{"formula": "Li2CdSiTe4", "sg": "I-4, #82", "case": "strained +6.75% in shear between [100] and [001]", "xc": "PW91", "remark": "doubtful", "electron effective mass [m_e]": 0.61}
{"formula": "Na4AgCoO4", "sg": "Pmn21, #31", "xc": "PBE+U", "formation energy [eV/atom]": -1.34}
{"formula": "hcp Mg", "sg": "P63/mmc", "case": "+3% biaxial strain in the (10-10) plane, other dimensions held", "experimental value": "unstrained Mg (hcp, P63/mmc): highest zone-centre phonon = 7.23 THz (290 K, Γ3+ mode, from force-constant fit to measured phonon data)", "xc": "PBE+D3(BJ)", "remark": "without LO-TO splitting", "highest zone-center phonon [cm-1]": 248}
{"formula": "Hf2WTaO8", "sg": "Cmmm, #65", "case": "(001) in-plane biaxial strain of -3%", "xc": "LDA", "longest distance from Ta to its first shell of neighbours [Å]": 2.021, "strain normal to the (001) plane [%]": 3.356}
{"formula": "ScGaAlInO6", "sg": "R3, #146", "case": "uniaxial [0001] strain of +1.5%", "xc": "HSE", "calculated band gap [eV]": 5.02}
{"formula": "Ag5FBr4", "sg": "I4/mmm", "xc": "GFN1-xTB (tight binding)", "lowest optical phonon at the zone centre (negative if imaginary) [cm⁻¹]": -47.61}
{"formula": "marcasite-type FeSe2", "sg": "Pnnm", "case": "+1.2% uniaxial strain along [010]", "experimental value": "unstrained FeSe2 (orthorhombic, Pnnm): band gap = 1.0 eV", "xc": "HSE", "remark": "doubtful: the k-points may have missed a band edge, or a crossing of bands", "calculated band gap [eV]": 1.60}
{"formula": "Ba2VO4", "sg": "P21/c, #14", "xc": "r²SCAN", "magnetic moment [μB/atom]": 0.14}
{"formula": "SiGe", "sg": "Pmma", "experimental value": "Si0.5Ge0.5 (diamond-type random alloy, Fd-3m): highest zone-centre phonon = 490 cm⁻¹ (film, 300 K, Raman scattering)", "xc": "rSCAN", "remark": "without LO-TO splitting", "highest zone-center phonon [cm-1]": 487}
{"formula": "Ti5S8", "sg": "C2/m", "case": "+2.4% biaxial strain in the (001) plane", "xc": "revPBE", "density of states within about 0.4 eV of the Fermi level [states/eV per atom]": 0.630}
{"formula": "In2Ga", "sg": "Fmmm, #69", "case": "Fmmm atomic arrangement", "xc": "GGA-PBEsol", "volume [Å³/atom]": 23.0}
{"formula": "tin dioxide", "sg": "P3121, #152", "xc": "SevenNet-l3i5+D3(BJ) (machine-learned potential)", "lowest optical phonon at the zone centre (negative if imaginary) [cm⁻¹]": 92.64}